Computed values

CdHgMgS3 (P3m1, No. 156); GGA-PBEsol; bulk modulus K 60 GPa
CaC2-II (C2/c), on the lattice of EuC2; r²SCAN; bulk modulus K 43 GPa; vs expt.: CaC2 (CaC2-I, tetragonal, I4/mmm): bulk modulus = 62 GPa (powder, in situ high-pressure XRD)
Ta2LiNaS4 (P-3m1, No. 164); HSE06; bulk modulus K 91 GPa
CuIrSr2 (R3m, No. 160); PET-OMat-S (machine-learned potential); bulk modulus K 37 GPa
Ti4HfN5 (I4/mmm, No. 139); r²SCAN; bulk modulus K 284 GPa
Ni3TaSi2 (C2/m, No. 12); PET-OMat-S (machine-learned potential); bulk modulus K 196 GPa
MnNb4 (I4/m, No. 87); PET-OMat-S (machine-learned potential); bulk modulus K 178 GPa
Nb3Ta4 (P6/mmm, No. 191), using the Ta4V3 cell parameters; r²SCAN; bulk modulus K 304 GPa
Cd2CoC10N4O8H14Cl4 (P-1, No. 2); HSE06; bulk modulus K 17 GPa
Heusler Fe2MnSi; GGA-PBEsol; bulk modulus K 265 GPa
Ir2PtCu (P4/mmm); rVV10; bulk modulus K 241 GPa
AlPt2Ti (P4/mmm, No. 123); EAM (force field) (remark: doubtful: it relaxed to a cell whose proportions differ from the given one's by over 8%); bulk modulus K 180 GPa
AlCo2Fe2 (R-3m, No. 166); r²SCAN; bulk modulus K 174 GPa
Ta2Ga (I4/mmm), on the lattice of Ta2Cd; HSE06; bulk modulus K 94 GPa
anatase titania (I41/amd, No. 141); r²SCAN; bulk modulus K 197 GPa; vs expt.: bulk modulus = 178 GPa (powder, high-pressure X-ray diffraction)
Bi2AgCa (P4/nmm, No. 129); PET-MAD-S 1.6 (machine-learned potential); bulk modulus K 45 GPa
Ba2Fe2OSe2F2 (I4/mmm); CHGNet 0.3.0 (machine-learned potential); bulk modulus K 51 GPa
Pd2TiO6 (P-31m, No. 162), using the ZrPd2O6 cell parameters; HSE06; bulk modulus K 159 GPa
AuIF6 (Fm-3m, No. 225); GGA-PBEsol; bulk modulus K 38 GPa
CuSrGe3 (I4mm, No. 107); HSE06; bulk modulus K 67 GPa
CaHgAs (C2/m); r²SCAN; bulk modulus K 50 GPa
InAlCu2O4 (R-3m, No. 166); GGA-PBEsol; bulk modulus K 152 GPa
lithium metagermanate (Cc, No. 9); SevenNet-l3i5 (machine-learned potential); bulk modulus K 67 GPa
Ag4Ca3Sr (P3m1, No. 156); GGA-PBEsol; bulk modulus K 22 GPa